Computed values

| Formula | Space group | System | experiment | Method | Remark | Result |
|---|---|---|---|---|---|---|
| SbGaAs$_{2}$ | Cm, no. 8 | - | - | PBEsol | - | calculated band gap 0.00 eV |
| CSi9 | I-4 | - | - | PET-OMat-S (machine-learned potential) | - | lowest optical phonon at the zone centre (negative if imaginary) 181.0 cm⁻¹ |
| GeSiN2O | Cm | -1.5% uniaxial strain along [100], other dimensions held | - | PBE | - | energy relative to the unstrained cell 2.063 meV/atom; uniaxial stress, positive in tension -3.075 GPa |
| MoSSe | P3m1, no. 156 | (0001) biaxial strain, ε = +1% | MoSSe (P3m1): optical gap = 1.68 eV (film, 1 layer, photoluminescence) | GLLB-SC | - | calculated band gap 0.22 eV |
| Ge5Si3 | Pmm2 | - | - | PBEsol | - | volume 21.6 Å³/atom |
| ordered Sn$_{0.125}$Si$_{0.875}$ | Cm, no. 8 | - | - | PBEsol | - | lattice constant a 14.63 Å; lattice constant b 3.919 Å; lattice constant c 6.798 Å; density 3.028 g/cm³; mean distance to the nearest neighbour 2.379 Å; β of the conventional cell 117.5 ° |
| TiSi$_{4}$C$_{5}$ | R3m, no. 160 | - | - | PBEsol | - | mean electron effective mass 0.97 m_e |
| ordered W$_{0.5}$Mo$_{0.5}$N | P-3m1, no. 164 | - | - | MACE-MPA-0 (machine-learned potential) | - | formation energy -0.31 eV/atom |
| AgCu$_{2}$Sb | F-43m, no. 216 | pressure: 6 GPa | - | r²SCAN | - | volume 15.7 Å³/atom |
| CdHgS2 | P3m1 | +1% uniaxial strain along [11-20] | - | PBEsol | - | energy relative to the unstrained cell 0.336 meV/atom; uniaxial stress, positive in tension 0.482 GPa |
| MoNi | P4/mmm, no. 123 | (001) biaxial strain, ε = -0.8% | - | r²SCAN | - | lattice constant a 2.602 Å; lattice constant c 3.802 Å; density 9.977 g/cm³; mean distance to the nearest neighbour 2.602 Å; shortest distance from Ni to its first shell of neighbours 2.602 Å; longest distance from Ni to its first shell of neighbours 2.646 Å |
| BaSrZr$_{2}$Se$_{6}$ | P-6m2, no. 187 | constrained to the BaSrZr$_{2}$S$_{6}$ lattice | - | PBE | - | density of states within about 0.2 eV of the Fermi level 0.253 states/eV per atom |
| GeSc$_{2}$Se$_{2}$Te$_{2}$ | I-4m2, no. 119 | +1.6% biaxial strain parallel to (001), zero out-of-plane strain | - | PBEsol | - | mean distance to the nearest neighbour 2.777 Å; shortest distance from Ge to its first shell of neighbours 2.842 Å; longest distance from Ge to its first shell of neighbours 2.891 Å |
| PdCuSnBi | P3m1, no. 156 | - | - | MACE-MPA-0 (machine-learned potential) | - | formation energy -0.19 eV/atom |
| Pb$_{2}$TiRuO$_{6}$ | Pmm2, no. 25 | - | - | PBE | - | volume 12.7 Å³/atom |
| TaWRe2P4 | Amm2 | - | - | AM05 | - | formation energy -0.47 eV/atom |
| YSc4N5 | Immm | -2% biaxial strain in the (100) plane | - | PBE | - | calculated band gap 0.00 eV |
| La$_{4}$ZnAs$_{4}$O | P-43m, no. 215 | (001) biaxial strain, ε = -1.5% | - | PBEsol | - | energy relative to the unstrained cell 5.210 meV/atom; mean in-plane stress, positive in tension -2.316 GPa |
| LaAl$_{2}$Ge$_{2}$ | P-3m1, no. 164 | - | - | PBEsol | without LO-TO splitting | highest zone-center phonon frequency 295 cm-1 |
| carobbiite (potassium fluoride) | - | - | Poisson's ratio = 0.28, longitudinal speed of sound = 4.641 km/s (298 K), transverse speed of sound = 2.587 km/s (298 K), Debye temperature = 328 K (NaCl structure, 298 K, from elastic constants, from room-temperature elastic constants) | PBE | - | Poisson's ratio (Hill average) 0.262; longitudinal speed of sound in a polycrystal 4.628 km/s; transverse speed of sound in a polycrystal 2.630 km/s; elastic Debye temperature 321.1 K |
| lithium gallium nitride (Li$_{3}$GaN$_{2}$) | I4$_{1}$/amd, no. 141 | - | - | PBEsol | - | formation energy -0.40 eV/atom |
| silicon dioxide (SiO$_{2}$) | P6$_{5}$22, no. 179 | - | SiO2 (P3221): volume = 12.54 Å³/atom (diffraction) | r²SCAN | - | volume 18.0 Å³/atom |
| Mg2CdZnO4 | Pmm2 | - | - | PBE+D3(BJ) | - | calculated smallest direct gap 2.197 eV |
| Pb3CdS4 | Pmmm | +2% biaxial strain in the (001) plane, other dimensions held | - | PBE | - | energy relative to the unstrained cell 7.306 meV/atom; mean in-plane stress, positive in tension 2.347 GPa |
| zinc-blende InP | F-43m | -1.5% uniaxial strain along [110] | unstrained InP (F-43m): density = 4.787 g/cm³ (300 K) | PBEsol | - | density 4.798 g/cm³; mean distance to the nearest neighbour 2.536 Å; shortest distance from P to its first shell of neighbours 2.536 Å; longest distance from P to its first shell of neighbours 2.544 Å; mean transverse strain 0.419 % |
| ZrTi2N2O | I4mm | +1.5% biaxial strain in the (100) plane | - | PBEsol | - | density of states within about 0.2 eV of the Fermi level 0.520 states/eV per atom; energy relative to the unstrained cell 5.802 meV/atom; mean in-plane stress, positive in tension 5.865 GPa |
| Na$_{2}$Mn$_{3}$NbO$_{8}$ | R-3m, no. 166 | - | - | PBEsol | not the ground state | density 4.364 g/cm³; mean distance to the nearest neighbour 2.017 Å; lattice constant a 6.142 Å; lattice constant c 15.08 Å; mean distance from the Nb site to its 6 nearest neighbours 2.003 Å |
| HoAgS$_{2}$ | I4$_{1}$/amd, no. 141 | - | - | r²SCAN | doubtful: it includes the strain energy of another functional's geometry | formation energy -1.61 eV/atom |
| DyFe10Si2 | No. 71 | - | - | PBE | - | formation energy -0.25 eV/atom |
| Ga$_{2}$HgSn | Cm, no. 8 | - | - | r²SCAN | doubtful | mean Fermi velocity 11.58 10⁵ m/s |
| WRuC | R3m, no. 160 | - | - | PBEsol | - | resistivity times mean free path, ρλ (in the basal plane) 8.293 10⁻¹⁶ Ω m²; resistivity times mean free path, ρλ (along c) 22.98 10⁻¹⁶ Ω m² |
| ordered In$_{0.4}$Ga$_{0.6}$As | R3m, no. 160 | (0001) biaxial strain, ε = +3% | - | PBEsol | - | lattice constant a 4.249 Å; lattice constant c 49.90 Å; density 5.194 g/cm³; mean distance to the nearest neighbour 2.507 Å; shortest distance from In to its first shell of neighbours 2.617 Å; longest distance from In to its first shell of neighbours 2.639 Å |